DFT results

compound; symmetry; system; method; remark; result; observed
barium titanium niobium sulfide (Ba2TiNbS6); #164; -; PBEsol; -; volume 22 Å³/atom; -
Nb3MoS8; Cm; -; PBE+D3(BJ); -; volume 18 Å³/atom; -
ScInN2; I41/amd; (001) surface, 9.1 Å film; LDA; doubtful: it includes the strain energy of another functional's geometry; surface energy 1.3 J/m2; -
gallium aluminum phosphide (GaAl2P3); #44; -; PET-OMAD-S (machine-learned potential); -; volume 20 Å³/atom; -
ordered CuIn0.5Al0.5S2; #82; Zn_Cu (site 1 of 2), 1 out of 8; SevenNet-l3i5 (machine-learned potential); -; substitution energy -0.3 eV; -
potassium phosphide (K3P); #194; (0001) surface plane, t_film = 4.9 Å; LDA; -; electron affinity 2.0 eV; -
MgPb; Pmma; -; LDA; -; mean Fermi velocity 11.71 10⁵ m/s; -
In4AlGaP4As2; P2; Si substituting for As, 1 in 4; PBEsol; doubtful; "net spin moment of the cell 0.321 μB; largest spin moment on one atom 0.053 μB"; -
ordered Ga0.2Al0.8As0.8Sb0.2; #160; (11-20) surface plane, t_film = 6.2 Å; PBE; -; theoretical band gap 0.2 eV; -
BiSbScFeO6; #146; -; SCAN; -; magnetic moment 0.5 μB/atom; -
paratellurite (TeO2); -; (001) surface plane, t_film = 9.3 Å; HSE06@PBE; -; theoretical band gap 3.8 eV; bulk TeO2 (P41212): optical gap 3.5 eV
ordered W0.5Mo0.5Ge0.5Si1.5; #99; neutral W_Ge, supercell of 24 atoms; PBE; -; density of states within about 0.4 eV of the Fermi level 0.321 states/eV per atom; -
ordered Sn0.375Si0.125Ge0.5; #156; neutral V_Ge (site 3 of 4), supercell of 32 atoms; PBE; -; "mean outward shift of the defect site's first shell of neighbours -0.308 Å; largest shift of a host atom 0.608 Å"; -
Pt-Li-Pd compound Pt6LiPd3; #6; -; LAK; doubtful: it includes the strain energy of another functional's geometry; formation energy -0.1 eV/atom; -
Mg2SnGeO6; R3; -; PBEsol; -; "hole mass (harmonic mean over directions) 2.021 m_e; shear modulus (Hill average) 100.1 GPa; Young's modulus (Hill average) 253.5 GPa; elastic constant C11 324.6 GPa; elastic constant C12 124.3 GPa; elastic constant C13 108.1 GPa"; -
Ni-Ag compound NiAg; #187; (11-20) surface plane, t_film = 9.6 Å; PBE; doubtful; magnetic moment 0.2 μB/atom; -
scandium copper indium oxide (ScCu2InO4); #10; neutral In_Cu (site 2 of 2), supercell of 32 atoms; PBE; -; "theoretical widest gap near the Fermi level 0.662 eV; theoretical gap between filled and empty levels 0.662 eV"; -
rock-salt ScN; Fm-3m; Al substituting for Sc, 1 in 16; PET-OMAD-S (machine-learned potential); -; substitution energy 2.3 eV; -
Cd6SSe5; #146; neutral S_Se (site 2 of 3), 24-atom simulation cell, with respect to the elemental phases; PBEsol; -; formation energy -0.1 eV; -
Mg3Cd3Zn6Se4S8; #8; -; PET-MAD-S 1.6 (machine-learned potential); -; volume 23 Å³/atom; -
cobalt platinum silicide (CoPtSi4); #166; neutral Pt_i, 24-atom simulation cell, with respect to the elemental phases; MACE-MPA-0 (machine-learned potential); -; formation energy 1.9 eV; -
Sn2GeSe6; #12; isolated sheet, 1-layer; SCAN; -; ionization potential 6.1 eV; -
magnesium zinc oxide (MgZn2O3); #119; neutral V_Mg, biaxial ε∥ = -2.4% on (001), 30 atoms/cell; revPBE+D3(BJ); -; "theoretical widest gap near the Fermi level 1.622 eV; theoretical gap between filled and empty levels 0.000 eV"; MgZn2O3 (alloy, P63mc): band gap 3.99 eV (film, optical transmission)
zirconium copper silicide (ZrCuSi2); #129; (100) surface plane, t_film = 7.4 Å; PBEsol; -; density of states within about 0.2 eV of the Fermi level 0.574 states/eV per atom; -
Zr3GeSi2N8; #6; -; PBE; doubtful; hole mass (harmonic mean over directions) 2.005 m_e; -
Ga6P3Sb2As; #5; (100) surface plane, t_film = 12.3 Å; HSE06@PBE; -; theoretical smallest direct gap 1.436 eV; -
In2AlNP2; P3m1; (11-20) surface, 3.8 Å film; PBEsol; -; ionization potential 5.6 eV; -
wurtzite CdSe; #186; (10-10) surface plane, t_film = 7.6 Å; WC; -; theoretical smallest direct gap 1.348 eV; bulk CdSe (α, P63mc): band gap 1.74 eV (298 K)
NiFe; P-6m2; (11-20) surface, 7.4 Å film; PBEsol; -; work function 4.3 eV; -
B1 HfC; -; (110) surface plane, t_film = 9.9 Å; PBE; -; "mean distance to the nearest neighbour 2.229 Å; distance between the film's outermost nuclei 8.072 Å; shortest distance between two atoms 2.175 Å"; -
ordered In0.5Ga0.5S; #160; neutral V_In, supercell of 28 atoms; PBE+D3(BJ); doubtful: the moment doesn't fit the electron count, so bands are partly filled on this k-mesh; "net spin moment of the cell 0.554 μB; largest spin moment on one atom 0.093 μB"; -
ordered Cd0.5Zn0.5S; #160; (11-20) surface plane, t_film = 3.9 Å; HSE06@PBE; -; electron affinity 3.4 eV; -